{"formula": "BaO3Ti", "sg": "C2/c", "xc": "r2SCAN shifted to the HSE06 gap", "refractive index at 589 nm (at 24° from c)": 1.81, "refractive index at 589 nm (along b)": 1.89, "refractive index at 589 nm (at 36° from a)": 1.94, "measured": "BaO3Ti (tetragonal (point group 4mm), P4mm): refractive index = 2.437 (single crystal, in the basal plane)"}
{"formula": "BaF6Ni", "sg": "R-3m", "xc": "r2SCAN+U shifted to the HSE06 gap", "refractive index at 589 nm (across c)": 1.76, "refractive index at 589 nm (along c)": 1.78}
{"formula": "orthorhombic SbZn", "sg": "Pbca", "xc": "r2SCAN+rVV10 shifted to the HSE06 gap", "refractive index at 589 nm (along a)": 6.69, "refractive index at 589 nm (along b)": 4.55, "refractive index at 589 nm (along c)": 4.46, "measured": "refractive index = 4.25 (single crystal, along b, polarised mid-infrared interference fringes), refractive index = 4.3 (single crystal, along c, polarised mid-infrared interference fringes)"}
{"formula": "C15H10BrClO", "sg": "P-1", "xc": "r2SCAN+rVV10 shifted to the HSE06 gap", "refractive index at 589 nm (at 14° from b)": 1.63, "refractive index at 589 nm (at 23° from a)": 1.95, "refractive index at 589 nm (at 33° from c)": 2.50}
{"formula": "Br2Cl4OsRb2", "sg": "Fmmm", "xc": "r2SCAN+rVV10 shifted to the HSE06 gap", "refractive index at 589 nm (along a)": 2.18, "refractive index at 589 nm (along b)": 2.14, "refractive index at 589 nm (along c)": 1.96}
{"formula": "Y11Nb3O24", "sg": "P1", "xc": "r2SCAN shifted to the HSE06 gap", "refractive index at 589 nm (at 25° from c)": 2.02, "refractive index at 589 nm (at 50° from b)": 2.07, "refractive index at 589 nm (at 39° from a)": 2.08}
{"formula": "GaPSSe3", "sg": "P1", "xc": "r2SCAN+rVV10 shifted to the HSE06 gap", "refractive index at 589 nm (at 26° from c)": 2.67, "refractive index at 589 nm (at 35° from b)": 2.73, "refractive index at 589 nm (at 21° from a)": 2.76}
{"formula": "SnP2O3Cl8", "sg": "P-1", "xc": "r2SCAN+rVV10 shifted to the HSE06 gap", "refractive index at 589 nm (at 18° from a)": 1.73, "refractive index at 589 nm (at 49° from c)": 1.74, "refractive index at 589 nm (at 39° from b)": 1.76}
{"formula": "K4Nd3Se8Tb", "sg": "R-3m", "xc": "r2SCAN+rVV10 shifted to the HSE06 gap", "refractive index at 589 nm (across c)": 2.52, "refractive index at 589 nm (along c)": 2.33}
{"formula": "Br6HU", "sg": "P-1", "xc": "r2SCAN+rVV10 shifted to the HSE06 gap", "refractive index at 589 nm (at 25° from a)": 1.96, "refractive index at 589 nm (at 26° from c)": 2.11, "refractive index at 589 nm (at 50° from b)": 2.25}
{"formula": "C11H12O4", "sg": "P-1", "xc": "r2SCAN+rVV10 shifted to the HSE06 gap", "refractive index at 589 nm (at 30° from b)": 1.55, "refractive index at 589 nm (at 51° from c)": 1.79, "refractive index at 589 nm (at 37° from a)": 1.85}
{"formula": "C12H13F3N2O5", "sg": "P1", "xc": "r2SCAN+rVV10 shifted to the HSE06 gap", "refractive index at 589 nm (at 45° from a)": 1.55, "refractive index at 589 nm (at 31° from b)": 1.91, "refractive index at 589 nm (nearly perpendicular to the ab plane)": 2.08}
{"formula": "CaCuGe2O6", "sg": "C2/c", "xc": "r2SCAN shifted to the HSE06 gap", "refractive index at 589 nm (at 24° from c)": 1.80, "refractive index at 589 nm (along b)": 1.80, "refractive index at 589 nm (at 41° from a)": 1.86}
{"formula": "CsI4KSr", "sg": "I4mm", "xc": "r2SCAN shifted to the HSE06 gap + spin-orbit coupling", "refractive index at 589 nm (across c)": 1.78, "refractive index at 589 nm (along c)": 1.80}
{"formula": "GeRbS3Y", "sg": "P21/m", "xc": "r2SCAN+rVV10 shifted to the HSE06 gap", "refractive index at 589 nm (at 20° from c)": 2.34, "refractive index at 589 nm (at 40° from a)": 2.59, "refractive index at 589 nm (along b)": 3.19}
{"formula": "Na2NbSe4Tl", "sg": "Fmm2", "xc": "r2SCAN+rVV10 shifted to the HSE06 gap", "refractive index at 589 nm (along a)": 3.14, "refractive index at 589 nm (along b)": 3.05, "refractive index at 589 nm (along c)": 3.21}